Crystal; Symmetry; System; observed; Functional; Remark; Result
BaSrHf2O6; P4/mmm; at 12 GPa; -; GW (G0W0 from PBE); -; calculated VBM–CBM gap 5.33 eV
SnGeSeTe; -; freestanding sheet, +1.6% uniaxial strain along the shortest lattice vector, other dimensions fixed; -; DFT-LDA; -; "strain energy 1.648 meV/atom; 2D uniaxial stress σ (positive in tension) 1.425 N/m"
RbLiTa2O6; Fm-3m; -; -; DFT (PBE); doubtful; hole effective mass (harmonic mean over directions) 1.523 m₀
GeC5; P3m1; under biaxial strain of +1.2% in the (0001) plane; -; DFT-LDA; -; average electron effective mass 0.43 m₀
Pb2ZrTiO6; Cm; -; -; MACE-MPA-0+D3(BJ) (machine-learned potential); -; formation enthalpy -2.57 eV per atom
fresnoite (Ba2TiSi2O8); -; under biaxial strain of +3% in the (001) plane; unstrained Ba2TiSi2O8 (P4bm): volume 14.57 Å³/atom (diffraction); rigid-ion Morse (force field); -; volume 14.8 Å³/atom
Sn3Si5Ge8; Cm; Cm order with 54% unlike pairs; -; GFN1-xTB (tight binding); -; volume 24.6 Å³/atom
C2GeSi5; Cm; -; -; DFT (PBEsol); -; "mass per unit volume 3.267 g cm⁻³; mean NN distance 1.905 Å; lattice parameter a 7.085 Å; unit-cell edge length b 7.034 Å; lattice constant c 4.839 Å; angle between the a and c axes of the conventional cell 92.11 °"
SnSeTe; -; freestanding sheet; -; DFT (PBE); -; "mean NN distance 2.834 Å; height difference Δz between the highest and lowest atoms 3.398 Å; lattice parameter a 3.983 Å; mean bond length between the Sn site and its 6 nearest neighbours 2.861 Å"
Sn; Ia-3; -; -; r2SCAN meta-GGA; -; density of states within about 0.2 eV of the Fermi energy 0.214 states/eV per atom
Ga2Al2SbPAs2; Aem2; -; -; DFT-LDA; -; calculated VBM–CBM gap 0.60 eV
Hf3ZrSe8; P-42m; -; -; DFT (PBEsol); -; average electron effective mass 0.31 m₀